Computed values

Hf₂Zr₂MnFe₃ [P4mm], superlattice with 2/2 periodicity; BEEF-vdW (remark: doubtful: it includes the strain energy of another functional's geometry); formation energy per atom -0.23 eV/atom
NaAgCdSe₂ [P3m1]; DFT-r2SCAN (remark: doubtful: the gap is so narrow that the bands may be inverted); electron effective mass m* 0.10 m_0
AlB2-type NbB₂ [P6/mmm]; rVV10; calculated band gap 0.00 eV; vs measured: band gap 0 eV (a metal, no gap)
MoWFe₂Pt₄ [P4/mmm], superlattice with 1/1 periodicity; DFT-r2SCAN; calculated band gap 0.00 eV
SnGeTe₂, sheet, bilayer, 180° twist, Sn on top of Ge; rev-vdW-DF2; DOS near EF (about ±0.2 eV) 0.250 states/eV per atom; interlayer binding energy Eb of the two sheets 0.410 J/m^2
BaCaSi₄ [P6/mmm], superlattice with 2/2 periodicity; PET-OMAD-S (machine-learned potential); cell volume per atom 22.0 Å³/atom
LiCu₂Pd₂In [Imm2], superlattice with 1/1 periodicity; DFT-r2SCAN; theoretical density 8.319 g cm⁻³; average nearest-neighbor distance 2.591 angstrom; lattice parameter a 4.804 angstrom; unit cell dimension b 5.519 angstrom; unit-cell edge length c 6.951 angstrom; avg. distance from Cu to its 6 NNs 2.483 angstrom
WMoRuRh [P4/mmm], 4 + 4 superlattice; DFT-r2SCAN; formation energy per atom -0.04 eV/atom
BaGa₃Ge [I4mm]; DFT-PBEsol; cell volume per atom 22.3 Å³/atom
TiNbCo₂Cu₂ [P3̄m1]; DFT-PBEsol; cell volume per atom 12.5 Å³/atom
Eu₂Li₂Te₂HF [P2₁/m], superlattice with 2/2 periodicity; PBEsol0; maximum local spin moment 6.843 Bohr magnetons
FeIr₂Co [P4/mmm]; DFT-PBEsol; Poisson's ratio (Hill) 0.242; speed of sound (longitudinal, polycrystalline) 5.595 km s⁻¹; transverse sound velocity vt of the polycrystalline aggregate 3.264 km s⁻¹; elastic-constant Debye temperature TD 466.7 K
Ag₂AlFeCl₆I₂ [P1], superlattice with 1/1 periodicity; DFT-r2SCAN (remark: doubtful); electron effective mass m* 4.68 m_0
PbGe₃C [Imm2]; DFT-PBEsol (remark: doubtful); DOS near EF (about ±0.4 eV) 0.258 states/eV per atom
Zn₄Ga₂MgAl [C2/m], superlattice with 1/1 periodicity; r2SCAN+D4; DOS near EF (about ±0.4 eV) 0.281 states/eV per atom
AgGaSeS [Pmm2], 1 + 1 superlattice; optPBE-vdW; cell volume per atom 24.2 Å³/atom